First-principles data

When K$_2$CoF$_2$Br$_2$ in C2/m is calculated with PBEsol+DMFT, the largest lasting magnetic moment of any d shell in the paramagnetic regime is 2.950 μ_B and the largest instantaneous d-shell magnetic moment is 2.964 μ_B. When Mg$_2$Cu$_3$In in Cmmm is calculated with HSE06 hybrid DFT, the D(E) averaged from about 0.2 eV below to about 0.2 eV above E$_F$ is 0.171 states/eV per atom. We ran DFT (PBEsol) on InTaSe$_4$ in P2/c (uniaxial strain ε = -1% along [100]) and found that its D(E) averaged from about 0.4 eV below to about 0.4 eV above E$_F$ is 0.235 states/eV per atom, its strain energy is 0.393 meV atom⁻¹ and its uniaxial stress (+ tensile, − compressive) is -0.489 GPa. We ran DFT-LDA on CsCd$_2$BO$_3$Cl$_2$ in R32 and found that its elastic stiffness constant C$_{33}$ is 21.95 GPa, its elastic stiffness constant C$_{44}$ is 4.17 GPa, its maximum zone-centre vibrational frequency of the computational cell is 1251 1/cm, its Poisson's ratio (Voigt–Reuss–Hill average) is 0.368, its longitudinal sound speed in the polycrystalline material is 3.285 km/s and its transverse wave speed c$_T$ in a polycrystalline solid is 1.503 km/s. When Zn3HgSe4 in P-43m is calculated with DFT-LDA, the theoretical electronic band gap is 0.61 eV. When Mn$_3$Ni in Pm-3m is calculated with DFT (PBEsol) (remark: doubtful), the lowest q = 0 optical phonon frequency ν$_{opt}$ (minus sign if imaginary) is 57.85 1/cm. When BaSr$_5$SSe$_3$Te$_2$ in Cm (uniaxial strain ε = -1.6% along [100]) is calculated with SevenNet-0 (machine-learned potential), the volume is 33.6 Å³ per atom. When NbWSSe3 in P3m1 (+1.6% biaxial strain in the (0001) plane) is calculated with r²SCAN+D3(BJ), the out-of-plane strain ε$_⊥$ for the (0001) orientation is -0.490 %. We ran HSEsol on MoSi$_2$C$_3$ in P3m1 and found that its theoretical electronic band gap is 0.00 eV. We ran DFT (PBEsol) on HAlO$_2$ in R3m and found that its volume is 7.7 Å³ per atom. Experimentally, HAlO2 (Pnma) has a volume of 7.38 Å³/atom (diffraction). When In2Ga3P4Sb in R3m (+0.8% biaxial strain in the (0001) plane) is calculated with SOGGA, the lowest q = 0 optical phonon frequency ν$_{opt}$ (minus sign if imaginary) is 36.77 1/cm. We ran r2SCAN meta-GGA on Hg$_2$MnZnS$_2$Se$_2$ in P1 (-1.5% (001) biaxial strain) and found that its volume is 24.3 Å³ per atom. When antiperovskite Mg$_3$NSb is calculated with DFT (PBEsol), the maximum zone-centre vibrational frequency of the computational cell is 454.7 1/cm. We ran DFT (PBEsol) on Mg$_2$Hf$_2$GeO$_8$ in C2 and found that its static relative permittivity is 15.7. We ran r²SCAN+D3(BJ)-ATM on SrCa$_2$As$_2$ in P-3m1 (-2.4% (0001) biaxial strain) and found that its volume is 29.4 Å³ per atom. When LuO$_2$ in C2/m is calculated with r2SCAN meta-GGA, the volume is 12.1 Å³ per atom. When GaCl$_2$I in P-1 (P = 2 GPa) is calculated with HSE06+BSE, the binding energy E$_b$ of the lowest-energy direct exciton is 1.321 eV and the n at 589 nm including e–h interaction is 2.105. When Pb$_2$MgSnTe$_4$ in R-3m is calculated with r2SCAN meta-GGA, the lowest q = 0 optical phonon frequency ν$_{opt}$ (minus sign if imaginary) is 35.72 1/cm. We ran r2SCAN meta-GGA on Ta$_2$Nb$_2$As$_5$P$_3$ in P1 and found that its maximum zone-centre vibrational frequency of the computational cell is 359.9 1/cm and its TaNbAs$_4$–TaNbP$_4$ mixing energy (Cm endmembers as reference) is 20.38 meV atom⁻¹. When CaZn2Ga2N4 in Cm is calculated with evGW@r²SCAN, the theoretical electronic band gap is 2.48 eV. When AuCuIn$_2$Te$_4$ in I-42m is calculated with DFT (PBEsol) (remark: without LO-TO splitting), the ω$_{max}$(Γ) is 175 1/cm. We ran DFT (PBEsol) on CaWO$_4$ in P2/c (-0.8% (100) biaxial strain) and found that its lowest q = 0 optical phonon frequency ν$_{opt}$ (minus sign if imaginary) is 78.25 1/cm, its mean clamped-ion dielectric constant is 4.244 and its direction-averaged n(0) is 2.060. Experiment gives unstrained CaWO4 (I41/a) an electronic permittivity of 3.5 (single crystal, along c) and a refractive index of 1.94 (at 420 nm). We ran SCAN on NbPtGa in F-43m and found that its theoretical electronic band gap is 0.83 eV. We ran DFT-LDA on SrMg$_2$PtGe in I4mm and found that its heat of formation is -0.66 eV/atom. We ran HSE06 hybrid DFT on MgCuLa in P-62m and found that its volume is 25.4 Å³ per atom. We ran r²SCAN+SOC on Ag$_3$Si$_2$ in R-3m and found that its heat of formation is 0.33 eV/atom. We ran DFT (PBEsol) on LuCoC2 in Amm2 and found that its lowest q = 0 optical phonon frequency ν$_{opt}$ (minus sign if imaginary) is 176.2 1/cm. We ran HSE06+D3(BJ) on orthorhombic CuGeO$_3$ (+1% biaxial (001) strain at constant perpendicular cell length) (remark: not the ground state) and found that its highest spin magnetic moment among all atomic sites is 0.777 μ_B, its strain energy is 1.611 meV atom⁻¹ and its average in-plane stress (tensile positive) is 2.136 GPa. We ran r²SCAN+D3(BJ) on 1T-TaTe$_2$ in P-3m1 (remark: without LO-TO splitting) and found that its ω$_{max}$(Γ) is 220 1/cm. We ran DFT (PBEsol) on TaSi$_4$GeC$_4$ in Cm and found that its Debye temperature from elastic wave velocities is 561.1 K. When Zr$_2$Ir in I4/mcm (applied [100]–[001] shear of +3%) is calculated with DFT (PBEsol), the lowest q = 0 optical phonon frequency ν$_{opt}$ (minus sign if imaginary) is 73.63 1/cm. When InGaAlVAs$_4$ in Pm (uniaxial strain ε = +2.4% along [100]) is calculated with r²SCAN+D3(BJ), the theoretical electronic band gap is 0.34 eV.